Calculated properties

1. OsRbCsO4 (I-4): MACE-MPA-0 (machine-learned potential) formation energy per atom -1.53 eV per atom
2. NiSe (Cmcm): PBEsol K0 138 GPa
3. ZnBa3S4 (R-3c): PBEsol (remark: without LO-TO splitting) ω_max(Γ) 343 1/cm
4. HfGeSi4N8 (Pm): MACE-MPA-0 (machine-learned potential) G_Hill 72.11 GPa, Young's modulus (Voigt–Reuss–Hill average) 192.3 GPa, Poisson's ratio νH in the Hill approximation 0.333, longitudinal sound velocity vl (polycrystalline) 7.786 km s⁻¹, speed of sound (shear waves, polycrystal) 3.893 km s⁻¹, Debye characteristic temperature from elastic data 570.2 K
5. Nb4O5 (P42/nmc), -1.2% biaxial strain in the (100) plane: PET-MAD-S 1.6 (machine-learned potential) cell volume per atom 11.7 Å³ per atom; vs experimental value: unstrained Nb4O5 (P42/nmc): volume = 11.83 Å³/atom (diffraction)
6. CuPtPTe2 (Cmc2_1), -2% biaxial strain in the (100) plane: r2SCAN DOS near EF (about ±0.2 eV) 0.165 states/eV per atom, strain-induced change in total energy 9.421 meV/atom, average of the two in-plane principal stresses (tension taken as positive) -3.474 GPa
7. PbAs2S4 (R-3m): LDA (remark: without LO-TO splitting) ω_max(Γ) 302 1/cm
8. P2S3 (P2_1/c), on the lattice of As2S3: r2SCAN+D3(BJ) effective mass of electrons 1.22 m0
9. Co3Pu (R-3m), +1.5% biaxial strain in the (0001) plane: WC (remark: doubtful) DOS near EF (about ±0.4 eV) 2.030 states/eV per atom, spin polarization ratio near the Fermi energy 72.47 %, maximum site-projected spin moment 4.718 μB
10. Hf4C2AsS (P-6m2): LDA formation energy per atom -1.30 eV per atom
11. MnRu4Pb3 (I4/mmm), +0.8% biaxial strain in the (001) plane: HISS DOS near EF (about ±0.4 eV) 0.312 states/eV per atom, maximum site-projected spin moment 4.470 μB
12. SnGeSeTe (Pmmm), at 2 GPa: r2SCAN cell volume per atom 26.2 Å³ per atom